Formula & Symmetry & System & Functional & Remark & Result & measured \\
\hline
Ba2SrO3 & Immm, No. 71 & +3% strain along the [010] axis, no transverse cell relaxation & HSE06 & - & calculated Eg (direct) 3.790 eV & - \\
Ba2Sn3O8 & C2/m, No. 12 & ε_biax = -1.5% in the (001) plane & SevenNet-l3i5 (machine-learned potential) & - & energy relative to the unstrained structure 2.827 meV/atom; average in-plane stress (tensile positive) -1.809 GPa & - \\
GaAl3N3P & Amm2 & -1% uniaxial strain along [010] & r²SCAN & - & longest center-to-vertex distance in the P coordination polyhedron 2.215 Å; average lateral strain 0.275 % & - \\
InB3Sb2As2 & Amm2 & - & HSE12s & - & calculated VBM–CBM gap 0.00 eV & - \\
ordered Ga0.8Al0.2P0.8As0.2 & Imm2, No. 44 & ε_biax = -0.8% in the (010) plane & r²SCAN & - & atomic volume 20.5 Å³ per atom & - \\
HfSi2Ge3N8 & C2/m & - & r2SCAN+D3(BJ)-ATM & - & formation enthalpy -0.61 eV per atom & - \\
chalcopyrite-type zinc germanium phosphide & - & - & vdW-DF2 & - & atomic volume 22.1 Å³ per atom & volume 20.05 Å³/atom (diffraction) \\
ordered Sn0.2Ge0.7Si0.1 & P1, No. 1 & - & MACE-MPA-0 (machine-learned potential) & - & vL (polycrystal) 4.448 km/s; transverse acoustic velocity vT in polycrystalline form 2.419 km/s; Debye temperature derived from elastic moduli 274.7 K & - \\
Sc2Si2Se7 & C2/m, No. 12 & - & r2SCAN+rVV10 & - & hole effective mass mh* harmonically averaged over directions 0.505 m0 & - \\
GaBNAs & P-6m2 & -2% biaxial strain in the (0001) plane & rev-vdW-DF2 & without LO-TO splitting & ω_max(Γ) 978 cm^-1 & - \\
tin sesquiselenide & P-3m1, No. 164 & - & rVV10 & - & a-axis length 4.095 Å; cell length c 9.448 Å; volumetric mass density 5.740 g/cc; mean NN distance 2.851 Å & - \\
ordered CdSi1.5Ge0.5O5 & P-1, No. 2 & - & MACE-MPA-0 (machine-learned potential) & - & lowest ω_opt(Γ) (< 0 if imaginary) 71.21 cm^-1 & - \\
La2AgCd3 & P-6m2 & - & HSE06 & - & atomic volume 26.4 Å³ per atom & - \\
Sr3SbBr3 & Pm-3m, No. 221 & - & HISS & - & calculated Eg (direct) 2.527 eV; hole effective mass mh* harmonically averaged over directions 0.376 m0; arithmetic mean of the Voigt and Reuss shear moduli 17.98 GPa; Young's modulus E in the Hill approximation 44.49 GPa; elastic stiffness constant C11 68.44 GPa; elastic stiffness constant C12 8.07 GPa & - \\
ordered In0.4Ga0.6As0.8Sb0.2 & Cm, No. 8 & - & r²SCAN & - & calculated VBM–CBM gap 0.31 eV & - \\
thortveitite-type scandium pyrogermanate & - & - & r2SCAN+D3(BJ) & - & lowest ω_opt(Γ) (< 0 if imaginary) 11.11 cm^-1; average ε∞ 3.575; mean long-wavelength refractive index 1.891 & refractive index 1.847 \\